PET-MAD-S 1.6 (machine-learned potential) gives Zr<sub>3</sub>N<sub>4</sub> (I-43d, no. 220) a heat of formation of -1.61 eV atom⁻¹.
DFT-PBE gives Al<sub>3</sub>NiMo<sub>12</sub> (Pmmm, no. 47) a heat of formation of -0.16 eV atom⁻¹.
PBE+D3(BJ) predicts that NaRbO<sub>8</sub>I<sub>2</sub> (R3m, no. 160) has a heat of formation of -0.64 eV atom⁻¹.
DFT-PBEsol predicts that Tl3AsSe3 (R3m) has a heat of formation of -0.26 eV atom⁻¹.
DFT (LDA) gives GeSb<sub>2</sub>SeTe<sub>3</sub> (Cm, no. 8) a heat of formation of -0.11 eV atom⁻¹.
DFT (LDA) gives Hg<sub>3</sub>Te<sub>2</sub>S (P-3m1, no. 164) (remark: doubtful: it includes the strain energy of another functional's geometry) a heat of formation of -0.08 eV atom⁻¹.
DFT-PBE gives MoTaC<sub>2</sub> (Imm2, no. 44) (remark: doubtful: it includes the strain energy of another functional's geometry) a heat of formation of -0.21 eV atom⁻¹.
DFT-PBEsol predicts that CoRh (Pm, no. 6) has a heat of formation of 0.08 eV atom⁻¹.
MACE-MPA-0 (machine-learned potential) gives CrSe2 (P-3m1) (remark: doubtful: it includes the strain energy of another functional's geometry) a heat of formation of -0.46 eV atom⁻¹.
PET-OMat-S (machine-learned potential) predicts that Pt<sub>3</sub>VSSe<sub>7</sub> (P3m1, no. 156) (remark: doubtful: it includes the strain energy of another functional's geometry) has a heat of formation of -0.43 eV atom⁻¹.
MACE-MPA-0 (machine-learned potential) predicts that Ca<sub>2</sub>GeO<sub>4</sub> (P2<sub>1</sub>/c, no. 14) has a heat of formation of -2.71 eV atom⁻¹.
DFT (LDA) predicts that Ni<sub>3</sub>Mo<sub>3</sub>Ge<sub>2</sub>Si (P-6, no. 174) has a heat of formation of -0.32 eV atom⁻¹.
DFT-PBEsol gives Ge3C5 (Cm) (remark: doubtful: it includes the strain energy of another functional's geometry) a heat of formation of 1.00 eV atom⁻¹.
DFT-PBE predicts that IrNiSi2 (P4mm) has a heat of formation of -0.50 eV atom⁻¹.
DFT-PBE predicts that CsCl-type RbI (Pm-3m, no. 221) has a heat of formation of -1.56 eV atom⁻¹. When RbI (Fm-3m) is measured, the formation enthalpy is -330 kJ/mol (298 K, thermochemical table).
PET-OMat-S (machine-learned potential) gives AlB3N4 (Imm2) (remark: doubtful: it includes the strain energy of another functional's geometry) a heat of formation of -0.86 eV atom⁻¹.